Calculated properties

## fct FePt, at 3 GPa
DFT (LDA) results
mean density of states in a window of roughly ±0.2 eV centred on EF: 0.792 states/eV per atom
mean Fermi speed: 4.366 10⁵ m/s
electron spin polarization in an energy window around EF: -8.62 %
largest local magnetic moment (spin contribution): 2.678 μ_B
experiment: FePt (P4/mmm): ordered moment = 2.8 μB (for Fe, by neutron diffraction, on a bulk sample)

## YHSeS in Pm
MACE-MPA-0+D3(BJ) (machine-learned potential) results
highest zone-center phonon frequency of the computed cell: 2495 cm-1
energy of mixing ΔE_mix (reference states: YHSe2 and YHS2, both in space group Pmn21): 9.911 meV/atom

## SnSi7 in P3m1, -2.4% uniaxial strain along [1-100]
CHGNet 0.3.0 (machine-learned potential) results
cell volume per atom: 21.9 Å3/atom

## Ba2Pt3Ga in Pmm2
DFT-PBEsol results
remark: without LO-TO splitting
ω_max(Γ): 218 cm-1

## Na2PbGeCl6 in R3
DFT-PBEsol results
remark: doubtful
average electron effective mass: 0.82 m0

## ZrAuGe in P-6m2
DFT-PBEsol results
formation energy from the elements: -0.59 eV per atom

## Ta4Nb4NiPd3 in I4mm
DFT (r2SCAN) results
remark: doubtful: the k-mesh, or the interpolation on it, may be too coarse
highest zone-center phonon frequency of the computed cell: 254.1 cm-1

## Ga5P3As2 in Cm
DFT-PBEsol results
average electron effective mass: 0.08 m0

## Cs2Na2Mg4As3P in I4mm
DFT (LDA) results
energy of mixing ΔE_mix (reference states: CsNaMg2P2 and CsNaMg2As2, both in space group P4mm): 5.256 meV/atom

## TeSeO6 in Pnn2
DFT-PBEsol results
formation energy from the elements: -0.61 eV per atom

## Te in P3121, +4.5% shear strain between [0001] and [1-100]
DFT (r2SCAN) results
calculated lowest direct bandgap: 0.471 eV
experiment: unstrained Te (P3121): band gap = 0.34 eV (crystalline Te)

## LaAu2AgAl2 in P-3m1
OFR2 results
mean density of states in a window of roughly ±0.2 eV centred on EF: 0.492 states/eV per atom